Calculated properties

Experimentally, UO3 (Pm-3m) has a band gap of 2.17 eV (experimental value quoted from Idriss). r²SCAN gives ReO3-type uranyl oxide an electronic band gap at the r2SCAN level without SOC of 1.84 eV. r²SCAN predicts that Zn3Se2S in Cc has an electronic band gap at the r2SCAN level without SOC of 2.10 eV. r²SCAN predicts that BOS in P1 has an electronic band gap at the r2SCAN level without SOC of 1.34 eV. r²SCAN gives C15H13N5O in P-1 an electronic band gap at the r2SCAN level without SOC of 3.90 eV. r²SCAN gives C4H10CoKN2O7 in P2/c an electronic band gap at the r2SCAN level without SOC of 3.02 eV. r²SCAN gives ThK2Cl6 in P21/c an electronic band gap at the r2SCAN level without SOC of 5.32 eV. r²SCAN predicts that CuLiRb2H4 in Fddd has an electronic band gap at the r2SCAN level without SOC of 2.45 eV. r²SCAN gives ScAg2F5 in Pnma an electronic band gap at the r2SCAN level without SOC of 2.35 eV.